As measured, Cs2AgInBr6 (Fm-3m) has an optical gap of 2.36 eV (powder, diffuse reflectance). Within an optimally tuned hybrid with spin-orbit coupling, cubic double perovskite Cs2AgInBr6 is found to have a computed bandgap of 2.5 eV.
monoclinic CaB2O4 (space group #5) was studied in r2SCAN meta-GGA, where its magnetic moment per atom equals 0.0 Bohr magnetons per atom.
hexagonal BaPtP (space group #187) was studied in r2SCAN meta-GGA, where its magnetic moment per atom equals 0.0 Bohr magnetons per atom.
Within PBE+D3, tetragonal BaRhN (space group #123) is found to have an atomic volume of 21 Å3/atom.
hexagonal PdP (space group #194) was studied in r2SCAN meta-GGA, where its mass density equals 7.33 g/cc, its decomposition energy ΔEd (compound minus competing phases) equals 235 meV per atom, its atomization energy per atom equals 4.01 eV atom⁻¹ and its total density of states (TDOS) at EF equals 0.40 per eV per atom.
rhombohedral Mg3GaSe4 (space group #166) was studied in a learned potential, which relaxed it where DFT didn't, where its MLIP-relaxed volume equals 20.17 Å3/atom, its formation energy E_f from a purely MLIP-based relaxation equals -1.195 eV atom⁻¹ and its ML-potential energy above competing phases at the potential's own optimised structure equals 124 meV per atom.
trigonal Pd3P2S8 (space group #164) was studied in r2SCAN meta-GGA, where its magnetic moment per atom equals 0.0 Bohr magnetons per atom.
Within r2SCANh, rhombohedral LaInH6 (space group #148) is found to have a magnetic moment per atom of 0.0 Bohr magnetons per atom.
Within r2SCAN meta-GGA, cubic perovskite BaBiO3 is found to have a minimum plasma energy over polarizations of 4.06 eV, a solar-weighted absorptance of a planar surface of 51 %, a plasmonic quality factor −ε1/ε2 at 633 nm of 0.00, a 633 nm reflectivity of 0.0 %, a visible light transmittance of a film 10 nm thick of 96 % and a polarised reflectance contrast ΔR at 633 nm of 0 points.
As measured, ThO2 (Fm-3m) has an electronic permittivity of 4.3 (square of refractive index above lattice frequencies). Within HSE06, on the structure from r2SCAN, thorianite (ThO2) is found to have an electronic contribution to the relative permittivity at the HSE06 level of 4.26.
tetragonal NaNdTiO4 (space group #129) was studied in r2SCAN meta-GGA (remark: 4f levels left out), where its computed bandgap equals 3.0 eV.
orthorhombic CoNbTe2 (space group #64) was studied in r2SCAN+rVV10, from the Fermi surface, where its mean free-carrier plasma frequency ωpl equals 1.63 eV.
triclinic Li4MoO5 (space group #2) was studied in r2SCAN meta-GGA, where its mass density equals 3.85 g/cc, its decomposition energy ΔEd (compound minus competing phases) equals 10 meV per atom and its atomization energy per atom equals 4.89 eV atom⁻¹.
shandite-type Ni3In2Se2 (compare: mixture) was studied in BEEF-vdW, where its energy of formation ΔEf at the BEEF-vdW level equals -0.290 eV atom⁻¹, its formation energy uncertainty from the BEEF-vdW ensemble equals 0.065 eV atom⁻¹, its spread of ΔE = E − E(competing-phase mixture) equals 54 meV per atom and its ensemble probability of stability against decomposition into its competing phases equals 44 %.
Within r2SCAN meta-GGA, PtSiS (space group Pmn21) is found to have a mass density of 8.41 g/cc, a decomposition energy ΔEd (compound minus competing phases) of 39 meV per atom and an atomization energy per atom of 5.22 eV atom⁻¹.
cubic CaIrAs (space group #198) was studied in r2SCAN meta-GGA, where its mass density equals 7.86 g/cc, its decomposition energy ΔEd (compound minus competing phases) equals 34 meV per atom, its atomization energy per atom equals 4.88 eV atom⁻¹ and its total density of states (TDOS) at EF equals 0.20 per eV per atom.
monoclinic Hg2I2ClF (space group #8) was studied in r2SCAN+rVV10, where its formation energy equals -0.7 eV atom⁻¹.
Within r2SCAN meta-GGA, PbV2O6 (space group P-3) is found to have a decomposition energy ΔEd (compound minus competing phases) of 1 meV per atom.
Within r2SCAN+rVV10, K4HfTe3Br2 (space group Cmcm) is found to have a mass density of 4.17 g/cc, a decomposition energy ΔEd (compound minus competing phases) of 31 meV per atom and an atomization energy per atom of 3.55 eV atom⁻¹.
Within r2SCAN+rVV10, monoclinic NaSi5BO12 (space group #4) is found to have a formation energy of -2.9 eV atom⁻¹.
Within r2SCAN, of the electrons alone, VTcO6 (space group P1) is found to have an index of refraction of 2.445 and a birefringence δ of 0.677.
Within r2SCAN, from the optical spectrum, tetragonal LiMgIn4 (space group #123) is found to have an intraband plasma energy ħω_p of 7.72 eV.
Within rVV10, trigonal SnSb (space group #164) is found to have a formation energy of 0.0 eV atom⁻¹.
Mg2ZnTeO6 (space group P1) was studied in r2SCAN meta-GGA, where its electron effective mass m* equals 0.38 m0.